Computed values

According to rev-vdW-DF2, Au2 Ga2 S1 Se3 (P3m1) (remark: doubtful: it includes the strain energy of another functional's geometry) has an enthalpy of formation of -0.10 eV/atom.

At the PET-MAD-S 1.6 (machine-learned potential) level, Ag1 Cu1 S6 Ta2 (Cmmm) (remark: without LO-TO splitting) shows an ω_max(Γ) of 422 cm^-1.

Experimentally, Cu2 O2 Pb1 (C2/c) has a = 8.223, b = 8.289, c = 6.015 Å (diffraction, on the paper's own axes). At the DFT (PBE) level, Cu2 O2 Pb1 (C2/c) shows a mean NN distance of 1.951 Å, a cell length a of 8.220 Å, a b of 8.415 Å, an angle β between the conventional lattice vectors a and c of 132.4 degrees and an avg. NN distance at the Cu site (2 neighbors) of 1.862 Å.

According to MACE-MPA-0+D3(BJ) (machine-learned potential), GaAl3As4 (Pm) has a volume per atom of 22.9 A^3/atom.

According to DFT (PBEsol), Ge3 Ni2 Pt2 Si1 (Pm) (+1% biaxial strain in the (001) plane) has a volume per atom of 14.5 A^3/atom.

According to GW (G0W0@PBEsol), Al1 B1 Ga1 N3 (P3m1) (at 12 GPa) has a computed minimum direct band gap of 4.994 eV.

According to DFT (r2SCAN), Ti (Im-3m) has a magnetization M of 1.45 μB/atom.

According to GFN1-xTB (tight binding), WMoS3Se (Cm) (+3% biaxial strain in the (100) plane, other dimensions held) (remark: doubtful: it relaxed to a cell whose proportions differ from the given one's by over 8%) has a hole effective mass mh* harmonically averaged over directions of 0.945 m_0, an energy difference ΔE with respect to the unstrained lattice of 19.53 meV/atom and an average of the two in-plane principal stresses (tension taken as positive) of 5.612 GPa.

At the r2SCAN+D3(BJ) level, Cd1 Hg1 Te2 (Cm) (Cm order with 39% unlike pairs) shows an enthalpy of formation of -0.35 eV/atom.

At the DFT (PBEsol) level, Ga1 O3 Sc1 (R3m) (on the lattice of GaAlO3) (remark: without LO-TO splitting) shows an ω_max(Γ) of 864 cm^-1.

At the DFT (PBE) level, Cs1 H3 Mo1 (Pm-3m) (remark: doubtful: it includes the strain energy of another functional's geometry) shows an enthalpy of formation of 0.48 eV/atom.

At the PW91 level, Au4TiS4 (I-42m) (remark: doubtful: it includes the strain energy of another functional's geometry) shows an enthalpy of formation of -0.27 eV/atom.